DFT results

formula; symmetry; system; method; remark; result; experimental value
face-centered cubic Co; -; -; vdW-DF; -; bulk modulus B0 180 GPa; bulk modulus = 182 GPa (300 K)
Ga2SeS; -; sheet; PBE+D4; doubtful; CBM depth below vacuum 3.8 eV; -
YScIn2N4; R-3m, no. 166; -4.5% uniaxial strain along [11-20]; PBEsol; -; "total energy per atom referenced to zero strain 25.53 meV/atom; uniaxial stress (tension positive) -14.92 GPa"; -
Eu2SeTe; R-3m, no. 166; -; PBE; -; "average band velocity magnitude at EF 1.414 10⁵ m/s; largest local magnetic moment (spin contribution) 6.606 μB"; -